DFT results

HSE12 run on NiAs-type MgSe, biaxial ε∥ = +2%, (0001) plane finished: computed energy gap = 3.37 eV [experimental value: unstrained MgSe (zinc blende, F-43m): band gap = 4.05 eV (300 K)]
v2-sregTM run on Hf2TaVC4 (space group Cmmm, orthorhombic), constrained to the Hf2TaNbC4 lattice finished: density of states N(E) averaged over approximately EF ± 0.2 eV = 0.437 states/eV per atom
PET-OMat-S (machine-learned potential) run on TaTiMo2 (space group Cmmm, orthorhombic) finished: lowest optical phonon frequency at Γ (imaginary shown as negative) = 74.77 cm^-1
DFT (PBEsol) run on NaSrSCl (space group R3m, rhombohedral) finished: static εr = 8.6
DFT (PBEsol) run on Mg2AuCu (space group Fm-3m, cubic) (remark: without LO-TO splitting) finished: maximum zone-center phonon frequency (no LO-TO splitting) = 275 cm^-1
DFT (PBEsol) run on Ga5AlN6 (space group Cmmm, orthorhombic) finished: formation energy from the elements = -0.35 eV/atom
HSE06 hybrid DFT run on TiNb2Al9 (space group Fmmm, orthorhombic) finished: average volume per atom = 15.7 Å^3/atom
r2SCAN meta-GGA run on Cu2CoBr4 (space group I-42m, tetragonal) finished: average volume per atom = 25.1 Å^3/atom
r2SCAN meta-GGA run on Mg4CoPt3Sb4 (space group P-43m, cubic) finished: volumetric mass density = 8.458 g cm⁻³, average nearest-neighbor distance ⟨dNN⟩ = 2.611 Å, a = 6.225 Å, average bond length from Co to its 8 closest atoms = 2.633 Å, average bond length from Pt to its 8 closest atoms = 2.719 Å
optB88-vdW run on Cs2KLaCl6 (space group Fm-3m) finished: average volume per atom = 37.0 Å^3/atom
DFT (PBEsol) run on Pd5Zn (space group Cmmm, orthorhombic) (remark: without LO-TO splitting) finished: maximum zone-center phonon frequency (no LO-TO splitting) = 225 cm^-1
rev-vdW-DF2 run on MoAs2 (space group Fd-3m, cubic) (remark: without LO-TO splitting) finished: maximum zone-center phonon frequency (no LO-TO splitting) = 325 cm^-1
MACE-MPA-0 (machine-learned potential) run on HgZn3S2Se2 (space group Pm) finished: average volume per atom = 23.6 Å^3/atom
DFT (PBEsol) run on Ag3AsO4 (space group R3c) (remark: without LO-TO splitting) finished: maximum zone-center phonon frequency (no LO-TO splitting) = 754 cm^-1
HSE06 hybrid DFT run on LiO (space group P-6m2) finished: average volume per atom = 8.2 Å^3/atom [experimental value: LiO (P63/mmc): volume = 8.37 Å³/atom (diffraction)]
r2SCAN meta-GGA run on In2Al2P3As (space group P-4m2, tetragonal) finished: formation energy from the elements = -0.53 eV/atom